hexagonal Li1 O4 Re1 (P6_3mc) by r2SCAN+U → enthalpy of formation -2.1 eV/atom; vs measured: Li1 O4 Re1 (phase not stated): formation enthalpy = -1060.4 kJ/mol (298.15 K)
tetragonal Cl2 Cs2 O4 Os1 (P-4m2) by r2SCAN+rVV10 → net magnetization 0.0 μ_B/atom
cubic I1 O1 Tl3 (Pm-3m) by r2SCAN+rVV10 → enthalpy of formation -0.5 eV/atom
trigonal Eu1 Na1 O4 P1 (P3m1) by r2SCAN+rVV10 → volume 13 A^3/atom
hexagonal Ba3 Li4 N1 (P6_3/m) by r2SCAN → volume 35 A^3/atom
monoclinic Ag2 Se2 Zn1 (P2_1) by r2SCAN+rVV10 → net magnetization 0.0 μ_B/atom
Li2AgB2 (R-3m) by r2SCAN → enthalpy of formation -0.2 eV/atom
Sr2(NO3)(OH)3 (P-62m) by PBE → crystallographic density Dx 3.43 g cm⁻³, E_hull (compound itself excluded from the hull) -5 meV per atom, E_coh 4.41 eV/atom
cubic B1 Nd1 Rh3 (Pm-3m) by r2SCAN (remark: 4f moments left out; the magnetic order is undecided) → maximum magnetic moment on an individual atom 0.23 Bohr magnetons, μ_0M_s 0.10 T, unsigned degree of spin polarisation at EF 18 %, ferromagnetic stabilization energy relative to the lowest competing magnetic order 3 meV per magnetic atom; vs measured: saturation moment per atom = 0.46 μB (polycrystal, magnetization at 2 K in 120 kOe)
tetragonal Al1 Be1 O6 Re1 (P-42_1m) by r2SCAN+rVV10 → incompressibility 62 GPa
rhombohedral Br1 K1 O3 (R3m) by diffusion Monte Carlo on cohesion (with LDA's fixed nodes) → DMC cohesive energy 2.64 eV/atom
hexagonal Ga1 Lu1 Pd1 (P-62m) by r2SCAN → elastic shear modulus 30 GPa, E 81 GPa
tetragonal LaOF (P4/nmm) by HSE06 → calculated band gap 6.1 eV
triclinic I2 Li2 O8 (P1) by HSE06 → calculated band gap 3.9 eV
WMoO4 (Cmmm) by r2SCAN+U → volume 12 A^3/atom
cubic Cl6 K2 Li1 Rh1 (Fm-3m) by an optimally tuned hybrid (PBE-based) → optimally tuned short-range exact-exchange fraction 42.1 %, Wannier spread Ω of the orbital used for tuning 1.32 Å²
orthorhombic Ga1 O4 Ta1 (P2_12_12) by r2SCAN → crystallographic density Dx 8.11 g cm⁻³, E_hull (compound itself excluded from the hull) 49 meV per atom, E_coh 6.33 eV/atom
tetragonal Al2 Eu1 Te4 (I422) by r2SCAN → crystallographic density Dx 5.14 g cm⁻³, E_hull (compound itself excluded from the hull) 15 meV per atom, E_coh 3.60 eV/atom
Na2CuNiCl6 (P21/c) by r2SCAN+rVV10 → net magnetization 0.0 μ_B/atom
Fe2O3 (Cc) by r2SCAN+U → crystallographic density Dx 3.50 g cm⁻³, E_hull (compound itself excluded from the hull) 167 meV per atom; vs measured: Fe2O3 (hematite, R-3c): density = 5200 kg/m³ (293 K)
tetragonal Al2 Fe4 Si1 W1 (P4/mmm) by r2SCAN → net magnetization 0.0 μ_B/atom
trigonal Co6 H1 (P-31m) by r2SCAN → net magnetization 1.5 μ_B/atom
double perovskite LiLa2SbO6 by r2SCANh → volume 13 A^3/atom; vs measured: volume = 12.81 Å³/atom (diffraction)
rhombohedral Gd1 N2 Ti1 (R-3m) by PBE → calculated band gap 0.0 eV